Calculated properties

HSE06 run on Cl3 Fe1, 2D sheet finished: net magnetic moment μ = 0.00 Bohr magnetons per atom
GLLB-SC run on trigonal Se (P3221), -2.25% uniaxial strain along [11-20] finished: computed direct gap E_g,dir = 1.589 eV [measured: unstrained Se (P3221): smallest direct gap = 1.95 eV (at an unstated temperature)]
LDA run on MoReS3Se, sheet, +1.5% uniaxial strain along a shortest lattice vector, other dimensions held finished: density of electronic states g(E) within roughly 0.2 eV on either side of the Fermi level = 0.510 states/eV per atom
PBEsol run on K2S3 (Cmc21), +3% biaxial strain in the (001) plane finished: V/N = 27.2 Å^3/atom [measured: unstrained K2S3 (Cmc21): volume = 27.08 Å³/atom (diffraction)]
PBE run on As1 Ca2 Li2 Sb1 (No. 25), +2.4% [100] uniaxial strain finished: maximum first-shell bond length around calcium = 3.485 angstrom, average strain perpendicular to the loading direction = -0.220 %
SevenNet-0 (machine-learned potential) run on Ge2 Ni2 Pd3 Si1 V1 (No. 6), -1.2% isotropic strain within the (001) plane (remark: doubtful: it relaxed to a cell whose proportions differ from the given one's by over 8%) finished: V/N = 13.7 Å^3/atom
PBE run on Zn6S3SeTe2 (P3m1), +0.8% biaxial strain in the (0001) plane finished: hole eff. mass (directional harmonic avg.) = 0.318 m_0
PBE+D3 run on Al1 Ga1 In1 Sb3 (No. 156) finished: V/N = 31.8 Å^3/atom
LDA run on θ-Al2O3 (C2/m), +1.6% uniaxial strain along [010] finished: V/N = 9.3 Å^3/atom [measured: unstrained Al2O3 (C2/m): volume = 9.37 Å³/atom (diffraction)]
PBEsol run on Ce (No. 229) finished: density of electronic states g(E) within roughly 0.4 eV on either side of the Fermi level = 4.327 states/eV per atom, energy relative to the face-centred cubic (fcc) structure = 231.8 meV/atom
PET-OMat-S (machine-learned potential) run on Au1 Cu1 Pd1 Sn1 (No. 156) (remark: without LO-TO splitting) finished: highest Γ-point phonon frequency = 224 1/cm
PBEsol run on S3 W1 (No. 74), +1% isotropic strain within the (010) plane finished: maximum first-shell bond length around tungsten = 2.369 angstrom, strain along the (010) plane normal = -0.550 %
LDA run on Zn8Se7Te (R3m) finished: hole eff. mass (directional harmonic avg.) = 0.273 m_0
HSE06@PBE run on Al1 As1 B1 N1 (No. 187) finished: computed E_g = 1.01 eV
PBE+SOC run on Bi3 In1 Tl2 (No. 164) finished: density of electronic states g(E) within roughly 0.2 eV on either side of the Fermi level = 0.505 states/eV per atom
PBE run on RuCoPd2Si8 (P2/m), at 2.5 GPa finished: unit-cell parameter a = 7.033 angstrom, lattice parameter b = 3.888 angstrom, unit cell dimension c = 6.934 angstrom, ρ = 5.583 g/cm3, average nearest-neighbor distance ⟨d_NN⟩ = 2.361 angstrom, ⟨d_NN⟩ (Pd site, 8-fold coordination) = 2.490 angstrom
PBEsol run on ordered Ga0.8Al0.2As (No. 44), +2.25% [010] uniaxial strain finished: computed direct gap E_g,dir = 0.520 eV [measured: Ga0.8Al0.2As (alloy, F-43m): band gap = 1.76 eV (film, low temperature, -400 mV bias, photocurrent onset)]
MACE-MPA-0 (machine-learned potential) run on ordered InSb0.75P0.25 (No. 215) finished: modulus of rigidity (Hill average) = 17.89 GPa, Young's modulus (Voigt–Reuss–Hill average) = 47.28 GPa, second-order elastic constant C11 = 57.99 GPa, second-order elastic constant C12 = 37.27 GPa, second-order elastic constant C44 = 25.79 GPa, Poisson's ratio (Voigt–Reuss–Hill average) = 0.322
PBEsol run on rock-salt ZrN finished: K_0 = 271 GPa [measured: bulk modulus = 248 GPa]
PBEsol run on Ta3WC4 (Pmmm) finished: density of electronic states g(E) within roughly 0.2 eV on either side of the Fermi level = 0.349 states/eV per atom
PBE run on C1 Si2 Sn3 (No. 119) finished: E_f = 0.59 eV per atom
HSE06@PBE run on In2AlAs3 (I-4m2), -3.6% biaxial strain in the (110) plane, other dimensions held finished: computed direct gap E_g,dir = 1.108 eV
MACE-MPA-0 (machine-learned potential) run on Cr1 N3 Ti2 (No. 164) finished: second-order elastic constant C44 = 157.1 GPa, Poisson's ratio (Voigt–Reuss–Hill average) = 0.271, longitudinal sound velocity v_l (polycrystalline) = 8.524 km s⁻¹, v_t (polycrystal) = 4.780 km s⁻¹, Debye temperature Θ_D from the average sound velocity = 758.7 K
PBE+D3 run on t-Te, +2.4% isotropic strain within the (0001) plane (remark: without LO-TO splitting) finished: highest Γ-point phonon frequency = 131 1/cm [measured: unstrained Te (hexagonal (trigonal) tellurium, P3121): highest zone-centre phonon = 141.1 cm⁻¹ (Raman)]